{"formula": "CaPb2S3", "sg": "C2/m", "xc": "r2SCAN+rVV10", "calculated E_g (direct) [eV]": 1.78}
{"formula": "Mg10P4N13F", "sg": "Cm", "xc": "hybrid DFT (HSE06)", "calculated E_g (direct) [eV]": 4.33}
{"formula": "8H-ZnS", "sg": "P63mc", "xc": "hybrid DFT (HSE06)", "calculated E_g (direct) [eV]": 3.39, "observed": "band gap 3.83 eV (8H)"}
{"formula": "Mg2Ni2Ta2O9", "sg": "P-3c1", "xc": "r2SCAN+U", "calculated E_g (direct) [eV]": 3.99, "calculated band gap with SOC [eV]": 3.92}
{"formula": "Cu2CdGeSe3S", "sg": "Cm", "xc": "hybrid DFT (HSE06)", "calculated E_g (direct) [eV]": 1.05, "calculated band gap with SOC [eV]": 1.01}
{"formula": "Cs2NiW3O12", "sg": "R32", "xc": "hybrid DFT (HSE06)", "calculated E_g (direct) [eV]": 2.41}
{"formula": "Mg2Sc7InTiTe14Se2", "sg": "R3m", "xc": "hybrid DFT (HSE06)", "calculated E_g (direct) [eV]": 0.60}
{"formula": "ZnInGa2As3Te", "sg": "Cmc2_1", "xc": "hybrid DFT (HSE06)", "calculated E_g (direct) [eV]": 1.17, "calculated band gap with SOC [eV]": 1.05}
{"formula": "KSb", "sg": "P2_1/c", "xc": "hybrid DFT (HSE06)", "calculated E_g (direct) [eV]": 1.25, "calculated band gap with SOC [eV]": 1.18, "observed": "band gap 0.9 eV"}
{"formula": "ilmenite-type NiMnO3", "xc": "r2SCAN+U", "calculated E_g (direct) [eV]": 2.43, "observed": "NiMnO3 (rhombohedral, R-3): band gap 2.2 eV (nanostructure, UV-visible absorption)"}
{"formula": "CsMg4SbTe3", "sg": "P2_1", "xc": "hybrid DFT (HSE06)", "calculated E_g (direct) [eV]": 2.61, "calculated band gap with SOC [eV]": 2.40}
{"formula": "corundum-type diindium trisulfide", "xc": "hybrid DFT (HSE06)", "calculated E_g (direct) [eV]": 1.72, "observed": "In2S3 (β, I41/amd): smallest direct gap 2.0 eV (300 K, optical)"}